Computed values

Calculations on LiCoN (space group Pnma, orthorhombic) with r²SCAN yield a K0 of 68 GPa.
With HSE, we obtain for Ba3Si2As4 (space group C2/c, monoclinic) a magnetization M of 0.0 Bohr magnetons per atom.
With r²SCAN, we obtain for Pt4Cu3Sn (space group I4/mmm) a formation enthalpy of -0.3 eV per atom.
With r²SCAN, we obtain for the (11-20) surface of Cd4BeTe5 (space group R3m) an ionisation energy of 5.5 eV.
With HSE, we obtain for CuTaO3 (space group Cmcm, orthorhombic) a magnetization M of 0.0 Bohr magnetons per atom.
With r²SCAN, we obtain for a MnNi4(231) slab (space group I4/m, tetragonal) a surface energy σ of 2.2 J m-2.
With r²SCAN+rVV10, we obtain for the (112) surface of CaCuO2 (space group P4/mmm) an ionisation energy of 4.8 eV.
With r²SCAN, we obtain for Gd11Ni4In9 (space group Cmmm, orthorhombic) a K0 of 67 GPa.
With DD-r²SCANH with spin-orbit coupling, we obtain for TlYW2O8 (space group C2/c, monoclinic) a calculated electronic band gap of 4.8 eV.
With r²SCAN, we obtain for Nb2WMo (space group Fm-3m) a formation enthalpy of -0.1 eV per atom.
Calculations on the (032) surface of Tm13In2 (space group P-1) with r²SCAN yield a work function Φ of 3.4 eV.
With r²SCAN, we obtain for a CuCdGaS3(010) slab (space group Cm, monoclinic) a surface energy σ of 0.4 J m-2.
With r²SCAN, we obtain for PuNi3-type GdFe3 a volume per atom of 16 Å³ per atom. In experiments on it, the volume is 15.70 Å³/atom (diffraction).
With r²SCAN, we obtain for Ag2CuPO4 (space group P1, triclinic) a calculated electronic band gap of 0.7 eV.
With r²SCANh, we obtain for NaGd2CuS4 (space group Cmcm, orthorhombic) an Eg (r2SCANh) of 1.79 eV and an offset of the lowest direct bandgap above the fundamental bandgap with the r2SCANh hybrid functional of 0.07 eV.
With DD-RSH-CAM with spin-orbit coupling, we obtain for calcite-type InBO3 (space group R-3c, rhombohedral) a calculated electronic band gap of 6.4 eV. In experiments on it, the band gap is 5.4 eV (powder).